HSE06 predicts that YGa3As4 (Pmm2, No. 25) has a calculated bandgap energy of 1.12 eV.
HSE12 gives an In2Al3PAs4(0 1 0) slab (Cm, No. 8) (thickness t = 8.2 Å) a calculated bandgap energy of 2.10 eV.
r2SCAN predicts that a NaTbS2(11-20) slab (R-3m, No. 166) (thickness t = 4.0 Å) has an ionization energy of 4.60 eV.
BLYP gives P substituting for O (site 3 of 3) in K2LiBO3 (P1) (1 in 18) a net spin magnetization integrated over the cell of 1.001 μB and a largest atomic spin magnetic moment of 0.326 μB.
PBEsol predicts that a GaAl3N3As(11-20) slab (P3m1, No. 156) (thickness t = 8.2 Å) (remark: doubtful: the gap is so narrow that the bands may be crossed or inverted) has a calculated direct band gap of 0.057 eV.
PBEsol predicts that neutral V_Ga (next to 3 As and 1 P) in In2GaPAs2 (P3m1, No. 156) (simulation box of 48 atoms) (remark: doubtful) has a net spin magnetization integrated over the cell of 0.347 μB and a largest atomic spin magnetic moment of 0.064 μB.
r2SCAN predicts that KTlI2 (R-3m, No. 166) has a volume of 44.4 A^3/atom.
LDA gives a LiLuTe2(11-20) slab (R-3m, No. 166) (thickness t = 6.3 Å) a calculated bandgap energy of 0.67 eV.
HISS gives neutral V_Ac in AcScO3 (R-3c, No. 167) (simulation box of 40 atoms) a calculated largest spacing between adjacent energy levels near the Fermi level of 5.108 eV, a calculated energy gap between occupied and unoccupied states of 0.958 eV, a net spin magnetization integrated over the cell of 3 μB and a largest atomic spin magnetic moment of 0.741 μB.
r2SCAN+D3(BJ) gives Ag_Zn in Be3ZnSe4 (P-43m, No. 215) (site fraction 1/8) a net spin magnetization integrated over the cell of 0.992 μB and a largest atomic spin magnetic moment of 0.135 μB.
r2SCAN+rVV10 gives PdGeS3 (C2/m, No. 12) a unit-cell parameter a of 14.18 angstrom, a cell parameter along the b axis of 3.462 angstrom and a cell parameter along the c axis of 9.114 angstrom. Experimentally, it has a = 14.217, b = 3.453, c = 9.079 Å (cell quoted from ICSD entry 408505, on the paper's own axes).
PET-OMAD-S (machine-learned potential) gives AlIn2Sb3 (Imm2, No. 44) an E_form of 0.02 eV per atom.
r2SCAN predicts that the (001) surface of Sc2GaSn3 (I41/amd) (15.1 Å film) has a mean NN distance of 2.960 angstrom, a geometric slab thickness excluding atomic radii of 13.28 angstrom and a separation of the closest pair of atoms of 2.939 angstrom.
r2SCAN predicts that Li_Ge (site 1 of 2) in 4H-Ge (P6_3/mmc, No. 194) (site fraction 1/32) (remark: doubtful) has a substitution energy of 1.59 eV.
r2SCAN predicts that Mn substituting for Fe in FePt2Ni (P4/mmm) (1 in 8) has a unit-cell parameter a of 3.858 angstrom, a cell parameter along the c axis of 3.646 angstrom, a ⟨d⟩ from the doped site to its 12 NNs of 2.700 angstrom and a change in average atomic volume of 0.292 %.
HSE06+D3(BJ) predicts that a 2D form of V2CrS6 (C2/m, No. 12) (thickness 1 layer) has a mean density of states in a window of roughly ±0.2 eV centred on EF of 0.178 states/eV per atom, a spin polarization near the Fermi level of 56.50 % and a largest atomic spin magnetic moment of 2.776 μB.